Simulation summary

AMSET without the carriers' screening of phonons (r2SCAN's bands fitted to HSE06's, with spin-orbit coupling) gives Cd$_2$HgTe$_3$ (space group Cmc2$_1$, No. 36) a mobility of electrons at 600 K by AMSET of 341 cm²/(V s), a peak power factor with electrons at 600 K by AMSET of 4.0 μW/(cm K²), a Seebeck coefficient with 10¹⁹ electrons per cm³ at 600 K by AMSET of -102 μV/K, a peak figure of merit with electrons at 600 K for an assumed lattice of 0.20, a mobility of electrons at 600 K by AMSET along the second-best axis of 325 cm²/(V s) and a rate at which polar phonons scatter electrons in the pure crystal at 600 K of 57.8 per ps.
DFT-r2SCAN gives CrF3 (space group R-3c) a density of 3.87 g/cm³, an energy above competing phases of -206 meV/atom and a cohesive energy of 4.64 eV/atom. Measurements on it find a density of 3.8 g/cm³ (rhombohedral) and a cohesive energy of 4.35 eV per atom (heats of formation).
DFT-r2SCAN gives the NbTa$_4$B$_6$(101) surface (space group Cmmm, No. 65) a surface energy of 3.10 J/m².
r2SCAN+rVV10 gives InHg (space group R$\bar{3}$m, No. 166) (no spin) a volume of 24.9 Å³ per atom. When InHg (R-3m) is measured, the volume is 24.25 Å³/atom (diffraction).
DFT-r2SCAN predicts that defect chalcopyrite CdIn2Te4 (space group I-4) has a formation energy of -0.51 eV per atom.
DFT-r2SCAN predicts that the (110) surface of LiYPdGe2 (space group I-4m2) has a surface energy of 1.25 J/m².
DFT-r2SCAN predicts that Ba2OTe (space group P4/nmm) has a net magnetic moment of 0.00 μB per atom.
r2SCAN+rVV10 gives the TaCuAg$_2$Te$_4$(100) surface (space group P$\bar{4}$2m, No. 111) an ionization potential of 4.45 eV.
r2SCAN+DMFT at 600 K with no U on the anions, paramagnetic gives O3-TiNaO$_2$ an energy of the lowest plasmon by DMFT, for the best-conducting or the mean polarisation of 1.96 eV.
DFT-r2SCAN gives Ge (space group P43212) a lattice thermal conductivity along a at 300 K by the Boltzmann equation in r2SCAN of 19.35 W/(m K), a lattice thermal conductivity along b at 300 K by the Boltzmann equation in r2SCAN of 19.35 W/(m K), a lattice thermal conductivity along c at 300 K by the Boltzmann equation in r2SCAN of 13.89 W/(m K), a free path beyond which half of the heat is carried at 300 K by the Boltzmann equation in r2SCAN of 368.3 nm, a mean lattice thermal conductivity with one isotope of each element at 300 K by the Boltzmann equation in r2SCAN of 18.18 W/(m K) and a share of the heat-carrying phonons' scattering that is by four-phonon collisions at 300 K by the Boltzmann equation in r2SCAN of 5.8 %. Measurements on Ge (diamond, Fd-3m) find a thermal conductivity of 0.6 W/(cm K) (300 K) and a thermal conductivity of 59.9 W/(m K) (300 K).
DFT-r2SCAN predicts that InY$_2$ (space group P6$_3$/mmc, No. 194) has a width of the hyperbolic range of photon energy of 0.00 eV, a chroma C* of 5, a lightness L* of 73, a redness a* of 3, a yellowness b* of 4 and a least plasma energy over polarisations of 2.35 eV.
DFT-r2SCAN gives the (110) surface of FeIr2 (space group Immm) a work function of 5.27 eV.
r2SCAN+U with the gap of HSE06, with independent particles gives wolframite WNiO$_4$ a film's extinction coefficient k at 248 nm of 0.82 and a film's refractive index n at 248 nm of 3.13.
DFT-r2SCAN predicts that LaPaS4 (space group R-3m) has a density of 5.68 g/cm³, an energy above competing phases of -50 meV/atom and a cohesive energy of 5.83 eV/atom.
r2SCAN+U gives fresnoite-type V$_3$Tl$_2$O$_8$ a bulk modulus of 42 GPa.
DFT-HSE06 gives BiYO$_3$ (space group R3c, No. 161) a formation energy of -2.37 eV per atom.